Within PBEsol, Cd<sub>3</sub>TiRh<sub>4</sub> [P4/mmm] is found to have a lowest Γ-point phonon frequency excluding acoustic modes (imaginary reported as negative) of 63.75 1/cm. chalcopyrite silver indium telluride was studied in AM05, where its theoretical bandgap equals 0.2 eV. In experiments on AgInTe2 (I-42d), the band gap is 1.04 eV. CdSnAsSb [R3m] was studied in r2SCAN, where its lowest Γ-point phonon frequency excluding acoustic modes (imaginary reported as negative) equals 38.06 1/cm. Within PBEsol, MgCdZn<sub>2</sub>O<sub>4</sub> [P3m1] is found to have a Debye temperature from elastic constants of 347.4 K. Within evGW0@PBEsol, BaScSiF [P4/nmm] is found to have a theoretical bandgap of 1.8 eV. Within HSE06, Pb2Sn2Se2TeS [Cm] is found to have a minimum distance from Te to its nearest neighbors of 3.036 Å and a distance from tellurium to the furthest atom in its first coordination sphere of 3.322 Å. Within revTPSS, orthorhombic VIr (-1.5% axial strain in the [100] direction) is found to have a Fermi-surface average of v<sub>F</sub> of 2.839 10⁵ m/s. Within r2SCAN, MnTiNbAu [P4mm] (remark: without LO-TO splitting) is found to have a maximum zone-center phonon frequency (no LO-TO splitting) of 255 1/cm. TaWPt<sub>6</sub> [P-6m2] was studied in mBEEF, where its ΔE<sub>f</sub> equals -0.5 eV atom⁻¹. Zr2SiGeO8 [I-4] was studied in rigid-ion Morse (force field), where its volume per atom equals 10 Å3/atom. Nb<sub>2</sub>W<sub>3</sub>Ta<sub>4</sub> [P-3m1] was studied in SevenNet-0 (machine-learned potential), where its volume per atom equals 17 Å3/atom. ordered CdS<sub>0.5</sub>Te<sub>0.5</sub> [Pmn2<sub>1</sub>] (under 2 GPa) was studied in PBEsol, where its volume per atom equals 28 Å3/atom.